Computed values

vdW-DF2 gives Heusler Pd$_2$TiIn a lattice constant a of 6.631 Å. Experimentally, it has a = 6.365 Å.
LDA gives H4B2O4 (space group P21/c) a theoretical least direct gap of 4.27 eV.
DD-RSH-CAM with spin-orbit coupling gives cubic indium phosphide (space group F-43m, no. 216) (on the r2SCAN+rVV10 structure) a theoretical least direct gap of 1.42 eV. As measured, it has a band gap of 1.35 eV (300 K).
HSE06 with spin-orbit coupling gives bismuth zinc oxyborate (space group Pba2, no. 32) (on the r2SCAN structure) a theoretical least direct gap of 3.66 eV.
HSE06 with spin-orbit coupling gives erlichmanite (osmium disulfide) (on the r2SCAN structure) a theoretical least direct gap of 0.75 eV.
r²SCAN0 predicts that RbPb$_2$Br$_5$ (space group I4/mcm, no. 140) has a theoretical least direct gap of 5.02 eV. In experiments on it, the optical gap is 3.47 eV (polarized optical absorption edge).
BEEF-vdW predicts that rock-salt RbH (space group Fm-3m) has an energy of formation of -0.21 eV per atom. In the lab, it shows a formation enthalpy of -52.3 kJ/mol (single crystal, 298 K).
OFR2 predicts that Tl$_4$CdI$_6$ (space group P4/mnc, no. 128) has an energy of formation of -0.68 eV per atom.
revPBE+D3 predicts that Pb2(VO)3(SeO3)5 (space group Pnma) (remark: D3 may have made this false) has a lattice constant a of 16.894 Å, a lattice constant b of 10.848 Å and a lattice constant c of 9.069 Å. When it is measured, a = 17.013, b = 10.71, c = 9.059 Å (293 K, diffraction, on the paper's own axes).
r²SCAN, Reuss's bound at 300 K predicts that CeRhAs (space group Pnma) has a bulk modulus of 80 GPa. When it is measured, the bulk modulus is 70 GPa (250 K, synchrotron powder XRD in a diamond anvil cell to 2.5 GPa).
vdW-DF3-opt2 predicts that BiTeCl (space group P63mc) has a volume of 32.7 Å³ per atom.
RPBE gives Tl-2212 (Tl-2212) an energy of formation of -1.35 eV per atom.
LDA gives barium gadolinium niobate (space group I4/m, no. 87) an energy of formation of -3.42 eV per atom.
AM05 predicts that zinc blende gallium arsenide (space group F-43m, no. 216) has an isotropic shear modulus of 43.9 GPa, an isotropic Young's modulus of 108 GPa, an isotropic Poisson's ratio of 0.232, an elastic constant C11 of 108 GPa, an elastic constant C12 of 46.9 GPa and an elastic constant C13 of 46.9 GPa. As measured, GaAs (F-43m) has a shear modulus of 46.6 GPa, a Young's modulus of 119 GPa (single crystal), a Poisson's ratio of 0.24, a C11 of 118 GPa (293 K) and a C12 of 53.8 GPa (cubic, single crystal).
r²SCAN+D3 gives InGaO$_3$ II a lattice constant a of 3.313 Å and a lattice constant c of 12.014 Å. Experimentally, it has a = 3.31, c = 12.039 Å (database record of J. Inorg. Nucl. Chem. 30).
vdW-DF3-opt2 gives chalcopyrite magnesium silicon phosphide a lattice constant a of 5.727 Å and a lattice constant c of 10.200 Å. Experiment gives it a = 5.72, c = 10.12 Å (chalcopyrite, 298 K).